G0W0 with the Wannier-Mott model (from r2SCAN) run on BaZn2O3 (Immm, No. 71) (remark: estimated for the indirect exciton, with the direct one at 3.94 eV, and with the binding by the Wannier-Mott model) finished: calculated optical gap by G0W0 and the Bethe-Salpeter equation = 3.37 eV
DFT-r2SCAN run on NbVC (P3m1, No. 156) finished: volume = 12.5 Å³/atom
HSEsol run on Cs16Ag8BiSc7Br48 (Fm-3m) finished: formation energy = -1.64 eV/atom
DFT-r2SCAN run on Ba2MgAsP (C2/m, No. 12) finished: volume = 31.1 Å³/atom
DFT-r2SCAN run on K4Be3O5 (C2/c, No. 15) finished: formation energy = -2.20 eV/atom
DFT-r2SCAN run on Nd3Co13B2 (P6/mmm, No. 191) finished: formation energy = -0.08 eV/atom
DFT-r2SCAN run on β1-NiZn (P4/mmm), (100) surface, no spin finished: surface energy = 2.03 J/m2
DFT-HSE06 run on HoAgSe2 (P2_12_12_1, No. 19) (remark: 4f levels left out) finished: calculated band gap = 1.95 eV
r2SCAN+U+rVV10 run on AgMg3Cr8F48 (P-1) finished: volume = 12.0 Å³/atom
DFT-r2SCAN run on YAlSi (111) (Cmcm, No. 63) finished: work function = 4.23 eV
the study of doping limits (r2SCAN, against HSE06's band edges) run on YIn3S6 (P2_1/m, No. 11) finished: n-type doping limit below the conduction-band bottom = -0.01 eV
DFT-PBEsol run on ZrTaSi (Pnma, No. 62) finished: density = 9.47 g/cm³, energy above competing phases = -28 meV/atom, states at Fermi level = 0.63 per eV per atom
DFT-r2SCAN run on Mg6Ge2Si (110) (Immm, No. 71) (remark: on (110), next to Mg and Si) finished: barrier to splitting gaseous H2 in r2SCAN = 0.914 eV, energy of H2's fragments side by side in r2SCAN = 0.75 eV, transition-state energy for splitting H2 in r2SCAN = 0.91 eV
DFT-r2SCAN run on Nd3ZnN (Pnma, No. 62) finished: density = 7.05 g/cm³, energy above competing phases = -34 meV/atom, states at Fermi level = 0.25 per eV per atom
an estimate of Ce³⁺'s light (r2SCAN+U ΔSCF and a learned potential's force constants) run on NaYI4 (P2/c, No. 13) finished: estimated Stokes shift of Ce³⁺ = 0.11 eV, estimated width of each of Ce³⁺'s two emission bands at 300 K = 125 meV
DFT-r2SCAN run on CaCu5-type YCu5 finished: spin polarisation of the current, negative for the minority spin = 0.00 %, lowest plasma frequency of any direction = 4.94 eV, highest plasma frequency of any direction = 7.48 eV, resistivity times mean free path = 10.1 10⁻¹⁶ Ω m², resistivity times mean free path, along the best axis = 6.7 10⁻¹⁶ Ω m², resistivity times mean free path, along the worst axis = 13.5 10⁻¹⁶ Ω m²
DFT-r2SCAN run on Nb2S (P4/nmm) finished: formation energy = -0.77 eV/atom
DFT-r2SCAN run on CuSbS2 (Pnma, No. 62) finished: magnetic moment = 0.00 μB/atom
DFT-r2SCAN run on Heusler Ni2TiIn (311), no spin finished: surface energy = 1.98 J/m2
DFT-r2SCAN run on SmCuCd (P-62m, No. 189) finished: volume = 21.5 Å³/atom
r2SCAN+rVV10 run on BaHfSe3 (P-1), (011) surface finished: ionization potential = 4.55 eV
DFT-r2SCAN run on Hf5Al3C (P6_3/mcm, No. 193) finished: density = 10.09 g/cm³, energy above competing phases = 71 meV/atom, cohesive energy = 6.10 eV/atom, states at Fermi level = 0.67 per eV per atom
r2SCAN+rVV10 run on BiTeI (0001) (P3m1, No. 156) finished: surface energy = 0.14 J/m2
r2SCAN+U run on Mn16Si15O44(PO4) (P1, No. 1) finished: volume = 11.6 Å³/atom
r2SCAN+rVV10 run on PtCu2 (I4_1/amd, No. 141) finished: formation energy = -0.15 eV/atom
r2SCAN+rVV10 run on B2 CaPd (111) finished: work function = 3.16 eV
DFT-r2SCAN run on Cu3Nb2O8 (P-1) finished: volume = 11.5 Å³/atom
RPBE run on Cu3AsS4 (100) (P-43m, No. 215), slab: large finished: adsorption energy of Cl by RPBE = 0.29 eV
a Pourbaix diagram (r2SCAN, with tabulated energies of ions and oxides) run on Cs4Ca3F10 (I4/mmm, No. 139), pH: 7 finished: driving force to decompose in water at pH 7 and 1.23 V = 0.32 eV per atom, share of its atoms other than O and H that dissolve or leave as gas at pH 7 and 1.23 V = 100 %, volume of the solids with oxygen that it turns into at pH 7 and 1.23 V, over its own = 0.0
DFT-r2SCAN run on HfSn9O20 (C2/m) finished: bulk modulus = 209 GPa
r2SCAN+rVV10 run on OsGa15Bi8P8 (C2) finished: bulk modulus = 64 GPa
DFT-HSE06 run on Ca8Ti7SiO24 (I4/m) finished: calculated band gap = 3.82 eV